DFT results

Within PET-OMat-S (machine-learned potential), Ga₂Ru₂Th in I4/mmm (remark: without LO-TO splitting) is found to have a highest zone-center phonon frequency of 269 cm⁻¹.

Within SevenNet-l3i5 (machine-learned potential), CuAu-ordered silver indium selenide in P4̄m2 is found to have a volume of 29.1 Å³ per atom. As measured, AgInSe2 (I-42d) has a volume of 27.00 Å³/atom (diffraction).

BaCaO₆Sn₂ in P4/mmm was studied in revTPSS (remark: doubtful), where its hole mass (harmonic mean over directions) equals 1.699 m_e.

Within GGA-PBE, SeTe₂Zn₃ in Cmc2₁ (+1.5% (001) biaxial strain) is found to have a lattice constant a of 4.318 Å, a lattice constant b of 22.38 Å, a lattice constant c of 6.927 Å, a density of 5.263 g/cm³, a mean distance to the nearest neighbour of 2.591 Å and a shortest distance from Te to its first shell of neighbours of 2.646 Å.

Within r²SCAN, HfSn3O8 in Cm (remark: doubtful: it includes the strain energy of another functional's geometry) is found to have a formation energy of -2.30 eV per atom.

O₈Sn₃Zr in P2 was studied in rigid-ion Morse (force field), where its volume equals 12.0 Å³ per atom.

Al₂CuTi₃ in P2/m was studied in r²SCAN (remark: doubtful: it includes the strain energy of another functional's geometry), where its formation energy equals -0.31 eV per atom.

B1 lanthanum monosulfide (+2% (001) biaxial strain) was studied in PBE+D3(BJ), where its density of states within about 0.2 eV of the Fermi level equals 0.576 states/eV per atom, its mean Fermi velocity equals 6.907 10⁵ m/s, its energy relative to the unstrained cell equals 13.60 meV/atom and its mean in-plane stress, positive in tension equals 4.152 GPa.

AgGeLa₃S₇ in P6₃ was studied in r²SCAN, where its formation energy equals -1.78 eV per atom.

Within MACE-MPA-0 (machine-learned potential), PbSeTe₄Zn₄ in R3m is found to have a volume of 31.4 Å³ per atom.

Within PET-OMat-S (machine-learned potential), AsGa₅NP₃ in Imm2 is found to have a lowest optical phonon at the zone centre (negative if imaginary) of 65.45 cm⁻¹.

Within GGA-PBE, BC₂Ga₂ in I4/mmm is found to have a volume of 11.3 Å³ per atom.

Within r²SCAN, gamma-HMnO₂ in P2₁/c (at 8 GPa) (remark: doubtful) is found to have a hole mass (harmonic mean over directions) of 2.165 m_e.

ZnSiN₂ (zinc silicon nitride) in P3m1 (+2.4% (0001) biaxial strain) was studied in B3LYP, where its theoretical smallest direct gap equals 2.075 eV.

Within LDA, AlSbSe₂Te in R3m is found to have a formation energy of -0.38 eV per atom.

Within GGA-PBE, C₂Mo₃N₂Nb in P3m1 is found to have a lowest optical phonon at the zone centre (negative if imaginary) of 133.4 cm⁻¹.

quartz (silica) in P3₂21 was studied in GGA-PBEsol, where its theoretical smallest direct gap equals 6.034 eV. In the lab, SiO2 (P42/mnm) shows an optical gap of 8.75 eV (single crystal, 290 K, optical absorption threshold).

Within HSE03, Cu₂H₃IO₃ in R3̄m (remark: doubtful) is found to have a largest spin moment on one atom of 0.753 μB.

SSe₂TeZn₄ in I4̄ (uniaxial [100] strain of +1.5%) was studied in PET-OMAD-S (machine-learned potential), where its volume equals 22.9 Å³ per atom.

Within LDA, O₈SiTi₃ in C2 (remark: doubtful: it includes the strain energy of another functional's geometry) is found to have a formation energy of -3.11 eV per atom.

Ge₂SbV in R3m was studied in LDA, where its density of states within about 0.2 eV of the Fermi level equals 0.763 states/eV per atom and its mean Fermi velocity equals 2.484 10⁵ m/s.

MoSSe₃W in P3m1 (+1.5% shear, axes [11̄00] and [112̄0]) was studied in HSE06@PBE, where its theoretical band gap equals 1.29 eV.

Within GGA-PBEsol, Ge₂HfO₈Si in Pm (-1.6% (001) biaxial strain) is found to have a theoretical band gap of 1.90 eV.

Within PET-MAD-S 1.6 (machine-learned potential), TaAs2 in I4/mmm (remark: without LO-TO splitting) is found to have a highest zone-center phonon frequency of 216 cm⁻¹. Experiment gives TaAs2 (monoclinic, C2/m) a highest zone-centre phonon of 286.3 cm⁻¹ (single crystal, 10 K, polarized Raman scattering).

TaNbTiN3 in P-6m2 (-1% uniaxial strain along [11-20]) was studied in GGA-PBE, where its density of states within about 0.4 eV of the Fermi level equals 0.357 states/eV per atom, its energy relative to the unstrained cell equals 1.700 meV/atom and its uniaxial stress, positive in tension equals -5.176 GPa.

Within MACE-MPA-0 (machine-learned potential), Nb2Cd3Bi4 in P-43m is found to have a bulk modulus of 47 GPa.

Within LDA, Pb4SnS3Te2 in I4mm (+1% uniaxial strain along [110]) is found to have an energy relative to the unstrained cell of 1.095 meV/atom and a uniaxial stress, positive in tension of 1.272 GPa.

Within MACE-MPA-0 (machine-learned potential), theta-TaN in P-6m2 is found to have a lowest optical phonon at the zone centre (negative if imaginary) of 420.7 cm⁻¹.

Within r²SCAN, NbMoNi6 in P-6m2 is found to have a volume of 11.8 Å³ per atom.

AsB₂N in P3̄m1 (in the B₂NP lattice) was studied in r²SCAN, where its density of states within about 0.2 eV of the Fermi level equals 0.241 states/eV per atom and its mean Fermi velocity equals 11.18 10⁵ m/s.

Within revPBE+D3, ZnSnF₆ (zinc hexafluorostannate) in Pm (+1% (100) biaxial strain) is found to have a mean electron effective mass of 0.49 electron masses.

Ta3As5 in P4/mmm was studied in GGA-PBE, where its density of states within about 0.2 eV of the Fermi level equals 0.723 states/eV per atom.